Calculated properties

With r2SCAN, we obtain for Ti3Fe in Immm a volume of 15.1 Å³ per atom.

With HSE06, we obtain for α-BiTaO4 a volume of 13.9 Å³ per atom. As measured, BiTaO4 (Pnna) has a volume of 13.72 Å³/atom (diffraction).

With r2SCAN, we obtain for tetragonal Pd4Au in I4/m a volume of 15.4 Å³ per atom.

Calculations on Gd2Zr2O7 in Fd-3m with HSE06 yield a volume of 13.4 Å³ per atom.

With r2SCAN, we obtain for orthorhombic YWN2 in Pnma a volume of 12.0 Å³ per atom.

Calculations on SrLaGa3 in Cmcm with r2SCAN yield a volume of 26.6 Å³ per atom.

With r2SCAN, we obtain for tetragonal Ti2TaTl in P4/mmm a volume of 18.6 Å³ per atom.

With r2SCAN, we obtain for rhombohedral Zn5Se4S in R3m a volume of 22.1 Å³ per atom.